Simulation summary

GaInAsSb [Pmm2, #25], +1.5% biaxial strain in the (001) plane by PET-MAD-S 1.6 (machine-learned potential) → cell volume per atom 29.0 A^3/atom
Cd2PtGdMg2 [P-62m, #189] by PBE+U → cell volume per atom 22.0 A^3/atom
SnK4S4 [P-43m, #215], +1.5% biaxial strain in the (001) plane by PET-MAD-S 1.6 (machine-learned potential) → cell volume per atom 31.1 A^3/atom
SiIn [I-4m2, #119], at 2 GPa by PET-OMat-S (machine-learned potential) → cell volume per atom 20.9 A^3/atom
Y3InP4 [Pm-3m] by PET-MAD-S 1.6 (machine-learned potential) → cell volume per atom 22.7 A^3/atom
NaCl-type cupric oxide by DFT-PBEsol → cell volume per atom 9.1 A^3/atom; vs measured: CuO (C2/c): volume = 10.13 Å³/atom (diffraction)
AlGaIr4Be2 [R-3m, #166], -1.6% biaxial strain in the (0001) plane by PET-OMat-S (machine-learned potential) → cell volume per atom 12.4 A^3/atom
molybdenum trioxide (MoO3) [Ama2, #40] by SevenNet-0+D3(BJ) (machine-learned potential) → cell volume per atom 15.6 A^3/atom; vs measured: MoO3 (Pnma): volume = 12.69 Å³/atom (diffraction)